First-principles data

Crystal & Symmetry & Case & Method & Result & measured \\
\hline
half-Heusler HfCoSb & F$\bar{4}$3m & at a temperature of 300 K & DFT (r2SCAN) & lattice thermal conductivity κ$_L$ 22 W/(m K); k$_L$ (no isotope scattering) 22 W/(m K); lattice thermal conductivity at a grain size of 100 nm 13 W/(m K); lattice component of thermal diffusivity 10 mm²/s; volumetric heat capacity at constant volume 2.13 MJ/(m³ K); heat-capacity-weighted anharmonic phonon linewidth as a percentage of frequency 0.49 & thermal conductivity 11.9 W/(m K) (less the electrons' share) \\
MnSeO4 & Cmcm & at 600 K & r2SCAN+U & a-axis lattice thermal conductivity 2.9 W/(m K); lattice contribution to the b-axis thermal conductivity 1.9 W/(m K); κ$_L$ along c 2.2 W/(m K) & - \\
monoclinic MnAlF$_5$ & C2/c & at a temperature of 300 K & r2SCAN+U & a-axis lattice thermal conductivity 3.2 W/(m K); lattice contribution to the b-axis thermal conductivity 1.6 W/(m K); κ$_L$ along c 3.6 W/(m K) & - \\
RbY2CuS4 & Cmcm & at 600 K & DFT (r2SCAN) & lattice thermal conductivity κ$_L$ 1.5 W/(m K); k$_L$ (no isotope scattering) 1.5 W/(m K); lattice thermal conductivity at a grain size of 100 nm 1.2 W/(m K); lattice component of thermal diffusivity 0.89 mm²/s; volumetric heat capacity at constant volume 1.74 MJ/(m³ K); heat-capacity-weighted anharmonic phonon linewidth as a percentage of frequency 4.6 & - \\
rhombohedral Rb$_2$MnU$_3$O$_{11}$ & R$\bar{3}$c & at a temperature of 600 K & r2SCAN+U & a-axis lattice thermal conductivity 1.4 W/(m K); lattice contribution to the b-axis thermal conductivity 1.4 W/(m K); κ$_L$ along c 1.5 W/(m K) & - \\
InP3O9 & Cc & at 300 K & DFT (r2SCAN) & a-axis lattice thermal conductivity 1.6 W/(m K); lattice contribution to the b-axis thermal conductivity 1.6 W/(m K); κ$_L$ along c 1.7 W/(m K) & - \\
orthorhombic Ca$_7$SnN$_6$ & Ibam & at a temperature of 300 K & DFT (r2SCAN) & lattice thermal conductivity κ$_L$ 2.8 W/(m K); k$_L$ (no isotope scattering) 2.9 W/(m K); lattice thermal conductivity at a grain size of 100 nm 2.3 W/(m K); lattice component of thermal diffusivity 1.4 mm²/s; volumetric heat capacity at constant volume 2.06 MJ/(m³ K); heat-capacity-weighted anharmonic phonon linewidth as a percentage of frequency 3.2 & - \\
diopside (calcium magnesium metasilicate) & - & at a temperature of 300 K & DFT (r2SCAN) & a-axis lattice thermal conductivity 6.8 W/(m K); lattice contribution to the b-axis thermal conductivity 5.8 W/(m K); κ$_L$ along c 10 W/(m K) & thermal conductivity 5.02 W/(m K) (diopside, polycrystal, 298 K, average over crystal orientations), thermal conductivity 4.27 W/(m K) (diopside, polycrystal, 293 K, natural aggregate, density 3.24 g/cm3) \\
FeSbO4 & Cmmm & at 600 K & r2SCAN+U & lattice thermal conductivity κ$_L$ 13 W/(m K); k$_L$ (no isotope scattering) 13 W/(m K); lattice thermal conductivity at a grain size of 100 nm 9.2 W/(m K); lattice component of thermal diffusivity 3.8 mm²/s; volumetric heat capacity at constant volume 3.41 MJ/(m³ K); heat-capacity-weighted anharmonic phonon linewidth as a percentage of frequency 2.3 & - \\
tetragonal Ga$_2$AlSb$_3$ & I$\bar{4}$m2 & at a temperature of 600 K & r2SCAN+rVV10 & a-axis lattice thermal conductivity 16 W/(m K); lattice contribution to the b-axis thermal conductivity 16 W/(m K); κ$_L$ along c 12 W/(m K) & - \\
tetragonal Ca$_4$Bi$_2$Te & I$\bar{4}$2d & at a temperature of 600 K & r2SCAN+rVV10 & a-axis lattice thermal conductivity 0.76 W/(m K); lattice contribution to the b-axis thermal conductivity 0.76 W/(m K); κ$_L$ along c 0.78 W/(m K) & - \\
orthorhombic BiScO$_4$ & Cmmm & at a temperature of 300 K & DFT (r2SCAN) & a-axis lattice thermal conductivity 21 W/(m K); lattice contribution to the b-axis thermal conductivity 15 W/(m K); κ$_L$ along c 32 W/(m K) & - \\
strontium fluorapatite (Sr$_5$(PO$_4$)$_3$F) & - & at a temperature of 300 K & DFT (r2SCAN) & lattice thermal conductivity κ$_L$ 1.4 W/(m K); k$_L$ (no isotope scattering) 1.4 W/(m K); lattice thermal conductivity at a grain size of 100 nm 1.2 W/(m K); lattice component of thermal diffusivity 0.65 mm²/s; volumetric heat capacity at constant volume 2.09 MJ/(m³ K); heat-capacity-weighted anharmonic phonon linewidth as a percentage of frequency 5.1 & thermal conductivity 2 W/(m K) (single crystal) \\
monoclinic B$_4$TeO$_8$ & C2/c & at a temperature of 300 K & DFT (r2SCAN) & a-axis lattice thermal conductivity 9.2 W/(m K); lattice contribution to the b-axis thermal conductivity 9.1 W/(m K); κ$_L$ along c 10 W/(m K) & - \\
Ba2SrBi2 & Cmc21 & at 300 K & r2SCAN+rVV10 & lattice thermal conductivity κ$_L$ 0.59 W/(m K); k$_L$ (no isotope scattering) 0.59 W/(m K); lattice thermal conductivity at a grain size of 100 nm 0.46 W/(m K); lattice component of thermal diffusivity 0.66 mm²/s; volumetric heat capacity at constant volume 0.90 MJ/(m³ K); heat-capacity-weighted anharmonic phonon linewidth as a percentage of frequency 3.2 & - \\
SrCr2O4 & Pmmn & at 600 K & r2SCAN+U & a-axis lattice thermal conductivity 8.4 W/(m K); lattice contribution to the b-axis thermal conductivity 4.0 W/(m K); κ$_L$ along c 9.4 W/(m K) & - \\